Calculated properties

LDA predicts that monoclinic MgZn2O3 (space group #8) ((001) biaxial strain, ε_∥ = +1.6%, ε_⊥ = 0) has a computed band gap of 1.4 eV. Measurements on MgZn2O3 (alloy, P63mc) find a band gap of 3.99 eV (film, optical transmission). PBE predicts that trigonal PbGe2S3 (space group #164) (remark: without LO-TO splitting) has a highest zone-center phonon of 243 cm-1. PET-MAD-S 1.6 (machine-learned potential) gives InScAlN3 (space group P3m1) a shear modulus (Hill average) of 134.1 GPa, a Young's modulus (Hill average) of 333.6 GPa, an elastic constant C11 of 418.1 GPa, an elastic constant C12 of 138.9 GPa, an elastic constant C13 of 94.93 GPa and an elastic constant C33 of 461.4 GPa. SevenNet-l3i5 (machine-learned potential) gives tetragonal Sr2HfPbO6 (space group #87) a lowest optical phonon at the zone centre (negative if imaginary) of -104.0 cm⁻¹. WC gives orthorhombic HfW (space group #65) a density of states within about 0.2 eV of the Fermi level of 1.203 states/eV per atom and a mean Fermi velocity of 4.984 10⁵ m/s. GW (G0W0@PBE) predicts that monoclinic ordered GeSe0.5Te0.5 (space group #8) (biaxially strained by +2% in the (010) plane) has a computed band gap of 0.5 eV. PBE gives trigonal TaNBr (space group #164) (remark: doubtful: it includes the strain energy of another functional's geometry) a formation energy of -0.6 eV/atom. PBEsol predicts that orthorhombic ordered In0.75Ga0.25P (space group #38) (biaxially strained by +0.75% in the (001) plane) has a volume of 24 Å³/atom. rSCAN predicts that an atomically thin sheet of ordered Zr0.5Ti0.5Se2 (+1% in-plane biaxial strain) (remark: doubtful: the k-mesh, or the interpolation on it, may be too coarse) has a work function of 5.5 eV. PET-OMAD-S (machine-learned potential) gives Sr3ZrTi2O9 (space group P-3m1) (-1.5% biaxial strain in the (11-20) plane) a volume of 12 Å³/atom. r2SCAN gives orthorhombic ordered Hf0.5Zr0.5GeSe4 (space group #21) (constrained to the HfZrTi2Se8 lattice) a density of states within about 0.4 eV of the Fermi level of 0.449 states/eV per atom. r²SCAN+rVV10 gives orthorhombic AlB2N3 (space group #42) an electron effective mass of 0.64 m_e.